First-principles data

Fe6Co3PtNi2 [P4/mmm], Zn substituting for Fe (site 2 of 3), 16.7% Zn by LDA (VWN) → density of states N(E) averaged over approximately E$_F$ ± 0.4 eV 1.046 states/eV per atom, spin polarization near the Fermi level -64.43 %, net μ$_{spin}$ per cell 19.88 Bohr magnetons, largest local magnetic moment (spin contribution) 2.775 Bohr magnetons
FeF$_2$ (iron(II) fluoride) [Pbcn], (0 1 0)-oriented surface, film 11.5 angstroms in thickness by hybrid DFT (HSE06) (remark: not the ground state) → ionization potential (IP) 5.99 eV
TiTaNbIr [F$\bar{4}$3m] by DFT (LDA) → density of states N(E) averaged over approximately E$_F$ ± 0.2 eV 0.763 states/eV per atom, Fermi velocity averaged over the Fermi surface 3.936 10⁵ m/s
Au2Bi3 [P63/mmc], neutral H interstitial, 30-atom cell, Au-rich by hybrid DFT (HSE06) (remark: doubtful: it includes the strain energy of another functional's geometry) → defect formation energy 0.91 eV
Mg$_2$V$_3$O$_8$ [C2/m], (1 0 0)-oriented surface, film 14.6 angstroms in thickness by DFT (r2SCAN) → conduction band minimum below the vacuum level 3.01 eV
MgGa$_2$SiN$_4$ [I$\bar{4}$2m], (1 0 0)-oriented surface, film 4.5 angstroms in thickness by DFT (r2SCAN) → surface energy per unit area 3.40 J/m²
CaZnIn$_5$ [P4/mmm], substitutional sodium on the calcium site, 1 in every 4 substituted by DFT-PBEsol → substitution energy 1.20 eV
IrRhAl2 [Fm-3m], (110) surface, 10.5 Å film by MACE-MPA-0 (machine-learned potential) → surface energy per unit area 1.89 J/m²
TiMoCN [P6$_3$mc] by DFT-PBEsol → density of states N(E) averaged over approximately E$_F$ ± 0.4 eV 0.617 states/eV per atom, spin polarization near the Fermi level 4.30 %, largest local magnetic moment (spin contribution) 0.363 Bohr magnetons
VCo7 [Fm-3m] by PBEsol+DMFT → largest screened d-shell local moment in the paramagnetic phase 0.741 Bohr magnetons, maximum instantaneous local moment of a d shell 1.894 Bohr magnetons
HfNb$_2$IrO$_8$ [Cmmm], (1 0 0)-oriented surface, film 10.2 angstroms in thickness by vdW-DF2 (remark: doubtful: it includes the strain energy of another functional's geometry) → surface energy per unit area 1.65 J/m²
MgY$_2$Rh [P4/mmm], substitutional calcium on the magnesium site, 1 in every 8 substituted by hybrid DFT (HSE06) → substitution energy 0.88 eV
Cs$_2$SnCl$_6$ (cesium hexachlorostannate) [P$\bar{3}$m1] by PET-MAD-S 1.6+D3(BJ) (machine-learned potential) (remark: without LO-TO splitting) → maximum zone-center phonon frequency (no LO-TO splitting) 292 cm^-1; vs experiment: Cs2SnCl6 (vacancy-ordered double perovskite, Fm-3m): highest zone-centre phonon 308 cm⁻¹ (powder, Raman spectroscopy)
MgIr$_2$In [P4/mmm], neutral magnesium antisite on the iridium site, cell size N$_{atoms}$ = 32 by hybrid DFT (HSE06) → density of states N(E) averaged over approximately E$_F$ ± 0.4 eV 0.217 states/eV per atom
In3AlAs2Sb2 [Amm2], Ge substituting for In (site 2 of 2), 1 in 12 by DFT (LDA) (remark: doubtful: it includes the strain energy of another functional's geometry) → substitution energy 0.79 eV
Hf$_2$ZrW$_3$N$_6$ [P3] by PET-MAD-S 1.6 (machine-learned potential) → speed of sound (shear waves, polycrystal) 3.466 km s⁻¹, Debye temperature from elastic constants 506.7 K